{"compound": "Zn4P6N12O", "space_group": "I-43m", "system": "substitutional germanium on the phosphorus site (GeP), sublattice concentration 1/12", "method": "HSE06", "calculated maximum gap around the Fermi energy [eV]": 4.061, "calculated energy gap between occupied and unoccupied states [eV]": 0.000, "net spin magnetisation per cell [Bohr magnetons]": 1, "maximum atom-resolved spin moment [Bohr magnetons]": 0.099}
{"compound": "Zn3CdSe4", "space_group": "Pmm2", "system": "substitutional lithium on the zinc site (LiZn) (site 2 of 2), sublattice concentration 1/12", "method": "HSE06", "calculated maximum gap around the Fermi energy [eV]": 2.168, "calculated energy gap between occupied and unoccupied states [eV]": 0.000, "lab value": "Zn3CdSe4 (alloy, F-43m): band gap = 2.46 eV (film, 15 K, photoluminescence)"}
{"compound": "Al2InAs3", "space_group": "Cmc21", "system": "substitutional selenium on the arsenic site (SeAs) (next to 3 Al and 1 In), 5.56% Se-doped", "method": "r2SCAN+D4", "calculated maximum gap around the Fermi energy [eV]": 1.543, "calculated energy gap between occupied and unoccupied states [eV]": 0.000}
{"compound": "AlCsSe2", "space_group": "Ama2", "system": "substitutional lead on the aluminum site (PbAl), sublattice concentration 1/8", "method": "r2SCAN0", "calculated maximum gap around the Fermi energy [eV]": 2.341, "calculated energy gap between occupied and unoccupied states [eV]": 1.922, "net spin magnetisation per cell [Bohr magnetons]": 1, "maximum atom-resolved spin moment [Bohr magnetons]": 0.225}
{"compound": "hexagonal perovskite NiBaO3", "method": "HSE12s", "calculated maximum gap around the Fermi energy [eV]": 3.735, "calculated energy gap between occupied and unoccupied states [eV]": 3.735}
{"compound": "BeCu2I4", "space_group": "I-42m", "method": "r2SCAN", "calculated maximum gap around the Fermi energy [eV]": 2.743, "calculated energy gap between occupied and unoccupied states [eV]": 2.743}
{"compound": "CuAu-ordered InCuS2", "space_group": "P-4m2", "system": "substitutional antimony on the indium site (SbIn), sublattice concentration 1/8", "method": "HISS", "calculated maximum gap around the Fermi energy [eV]": 1.740, "calculated energy gap between occupied and unoccupied states [eV]": 1.740, "lab value": "undoped InCuS2 (chalcopyrite, I-42d): band gap = 1.53 eV (300 K)"}
{"compound": "monoclinic VLaO4", "method": "DD-r2SCANH", "calculated maximum gap around the Fermi energy [eV]": 6.254, "calculated energy gap between occupied and unoccupied states [eV]": 6.254, "lab value": "band gap = 3.5 eV (monoclinic monazite, powder)"}
{"compound": "MgCO3", "space_group": "P321", "method": "optB88-vdW", "calculated maximum gap around the Fermi energy [eV]": 4.930, "calculated energy gap between occupied and unoccupied states [eV]": 4.930}
{"compound": "KHg2AlS4", "space_group": "I222", "system": "neutral K vacancy, 32-atom cell", "method": "r2SCAN+rVV10", "calculated maximum gap around the Fermi energy [eV]": 1.724, "calculated energy gap between occupied and unoccupied states [eV]": 0.000}
{"compound": "carlfriesite (CaTe3O8)", "system": "substitutional phosphorus on the oxygen site (PO) (site 2 of 4), sublattice concentration 1/16", "method": "HSE06", "calculated maximum gap around the Fermi energy [eV]": 1.567, "calculated energy gap between occupied and unoccupied states [eV]": 1.567, "net spin magnetisation per cell [Bohr magnetons]": 1, "maximum atom-resolved spin moment [Bohr magnetons]": 0.171}
{"compound": "reidite (ZrSiO4)", "space_group": "I41/a", "system": "substitutional copper on the silicon site (CuSi), sublattice concentration 1/4", "method": "HSE06", "calculated maximum gap around the Fermi energy [eV]": 4.165, "calculated energy gap between occupied and unoccupied states [eV]": 1.288, "net spin magnetisation per cell [Bohr magnetons]": 1, "maximum atom-resolved spin moment [Bohr magnetons]": 0.285, "lab value": "undoped ZrSiO4 (body-centred tetragonal, I41/amd): band gap = 6.5 eV (approximate)"}